Compound & Symmetry & System & measured & Method & Remark & Result \\
\hline
BiIn$_2$GaSe$_6$ & R3 & - & - & DFT-PBE & - & density ρ 6.067 g/cm^3; mean NN distance 2.688 Å; unit cell dimension a 7.011 Å; lattice constant c 18.94 Å; mean first-shell distance at the Se site 2.778 Å \\
PbGeC$_{14}$ & Imm2 & - & - & DFT-PBE & - & density ρ 5.661 g/cm^3; mean NN distance 1.598 Å; unit cell dimension a 5.350 Å; length of lattice vector b 6.038 Å; lattice constant c 8.136 Å; average nearest-neighbor distance at the 4-coordinate Pb site 2.060 Å \\
B2 MgAg & Pm$\bar{3}$m & - & density = 6.033 g/cm³ (beta', single crystal, 300 K), a = 3.32 Å (B2) & DFT-PBEsol & - & density ρ 6.207 g/cm^3; mean NN distance 2.843 Å; unit cell dimension a 3.282 Å; average nearest-neighbor distance at the 8-coordinate Mg site 2.843 Å \\
Ni$_3$AuSn$_2$ & P$\bar{3}$m1 & - & - & DFT-PBE & - & density ρ 11.03 g/cm^3; mean NN distance 2.626 Å; unit cell dimension a 4.389 Å; lattice constant c 5.509 Å; average nearest-neighbor distance at the 14-coordinate Sn site 2.914 Å \\
RuGe & P6$_3$/mmc & started as NiAs type & - & DFT-PBE & - & density ρ 9.194 g/cm^3; mean NN distance 2.506 Å; unit cell dimension a 3.456 Å; lattice constant c 6.064 Å; d$_{min}$(Ru–any atom) 2.506 Å \\
Bi$_2$SbS$_3$ & P3m1 & - & - & PBE+D3(BJ) & - & density ρ 6.805 g/cm^3; mean NN distance 2.802 Å; unit cell dimension a 4.041 Å; lattice constant c 21.95 Å; mean first-shell distance at the S site 2.821 Å \\
rock-salt magnesium telluride & - & started as P3221 & MgTe (wurtzite, P63mc): density = 3.85 g/cm³ & PBE+D3(BJ) & - & density ρ 4.964 g/cm^3; mean NN distance 2.940 Å; unit cell dimension a 5.880 Å; d$_{min}$(Mg–any atom) 2.940 Å \\
WRu & P$\bar{6}$m2 & - & - & DFT-PBEsol & - & density ρ 16.28 g/cm^3; mean NN distance 2.724 Å; unit cell dimension a 2.754 Å; lattice constant c 4.423 Å; average nearest-neighbor distance at the 12-coordinate W site 2.739 Å \\
B32 lithium aluminide & - & +3% uniaxial strain along [001] & unstrained LiAl (δ, cubic, Fd-3m): density = 1.725 g/cm³ & DFT-PBE & - & density ρ 1.740 g/cm^3; mean NN distance 2.761 Å; shortest bond length from Li to its first coordination sphere 2.761 Å; maximum distance from Li to its first-shell neighbors 2.761 Å; ⟨ε$_⊥$⟩ -1.021 % \\
Nb$_3$CrO$_8$ & Immm & - & - & DFT-PBE & - & density ρ 5.525 g/cm^3; mean NN distance 2.006 Å; unit cell dimension a 5.962 Å; length of lattice vector b 6.750 Å; lattice constant c 6.852 Å; average nearest-neighbor distance at the 6-coordinate Nb site 2.039 Å \\
SnBi$_2$Te$_4$ & R$\bar{3}$m & - & density = 7.49 g/cm³ (trigonal, calculated from lattice parameters), a = 4.404, c = 41.623 Å (powder X-ray diffraction at room temperature) & rev-vdW-DF2 & - & density ρ 7.285 g/cm^3; mean NN distance 3.124 Å; unit cell dimension a 4.444 Å; lattice constant c 41.85 Å; average nearest-neighbor distance at the 6-coordinate Bi site 3.185 Å \\
TaNbC$_2$ & P$\bar{6}$m2 & P-6m2 order with 62% unlike pairs & - & DFT-PBE & - & density ρ 10.67 g/cm^3; mean NN distance 2.272 Å; unit cell dimension a 6.106 Å; lattice constant c 5.746 Å \\
Sc$_4$Sb$_2$O & I4/mmm & - & - & DFT-PBE & - & density ρ 5.154 g/cm^3; mean NN distance 2.524 Å; unit cell dimension a 4.244 Å; lattice constant c 15.72 Å; mean first-shell distance at the Sc site 2.759 Å \\
Sr2SeSO2 & Pm, #6 & - & - & DFT-PBEsol & doubtful: the cells may differ in a second way, such as a distortion that only some of them made, so their differences needn't come from the stated change & density ρ 4.240 g/cm^3; mean NN distance 2.025 Å \\
Ta$_3$VS$_{10}$ & Pm & - & - & DFT-PBEsol & - & density ρ 4.107 g/cm^3; mean NN distance 2.216 Å; unit cell dimension a 5.755 Å; length of lattice vector b 4.486 Å; lattice constant c 14.32 Å; β angle of the conventional unit cell 90.15 deg \\
zirconium monogermanide & Fm$\bar{3}$m & - & - & DFT (LDA) & - & density ρ 7.048 g/cm^3; mean NN distance 2.683 Å; unit cell dimension a 5.365 Å; average nearest-neighbor distance at the 6-coordinate Ge site 2.683 Å \\
Pd$_2$Ni$_5$ & R$\bar{3}$m & spins alternating (11-20) planes & - & DFT-PBEsol & - & density ρ 10.24 g/cm^3; mean NN distance 2.459 Å \\
CoBrI & R3m & - & - & rev-vdW-DF2 & - & density ρ 5.753 g/cm^3; mean NN distance 2.616 Å; unit cell dimension a 3.770 Å; lattice constant c 18.69 Å; average nearest-neighbor distance at the 6-coordinate Co site 2.635 Å \\
Zr$_4$Nb$_2$C$_3$N$_3$ & P3m1 & - & - & DFT-PBEsol & - & density ρ 7.423 g/cm^3; mean NN distance 2.256 Å; unit cell dimension a 3.211 Å; lattice constant c 15.75 Å \\
Cd$_3$ZnF$_8$ & Cmmm & - & - & DFT-PBEsol & - & density ρ 5.343 g/cm^3; mean NN distance 2.115 Å; unit cell dimension a 7.102 Å; length of lattice vector b 7.110 Å; lattice constant c 6.827 Å; average nearest-neighbor distance at the 6-coordinate Cd site 2.235 Å \\
wurtzite zinc selenide & - & - & density = 5.26 g/cm³ (wurtzite, 300 K), a = 3.996, c = 6.55 Å (wurtzite) & DFT-PBE & - & density ρ 5.066 g/cm^3; mean NN distance 2.485 Å; unit cell dimension a 4.052 Å; lattice constant c 6.655 Å; average nearest-neighbor distance at the 4-coordinate Se site 2.486 Å \\
ZnPb & Pm$\bar{3}$m & - & - & DFT-PBE & - & density ρ 9.227 g/cm^3; mean NN distance 3.170 Å; unit cell dimension a 3.661 Å; average nearest-neighbor distance at the 8-coordinate Zn site 3.170 Å \\
Na$_3$SrYSe$_4$ & P$\bar{4}$3m & - & - & DFT-PBE & - & density ρ 3.151 g/cm^3; mean NN distance 2.853 Å; unit cell dimension a 6.663 Å; average nearest-neighbor distance at the 4-coordinate Sr site 2.984 Å \\
PbCaTi2O6 & P4/mmm & - & - & DFT-r2SCAN & - & density ρ 6.145 g/cm^3; mean NN distance 2.109 Å; unit cell dimension a 5.517 Å; lattice constant c 3.897 Å; average nearest-neighbor distance at the 12-coordinate Pb site 2.777 Å \\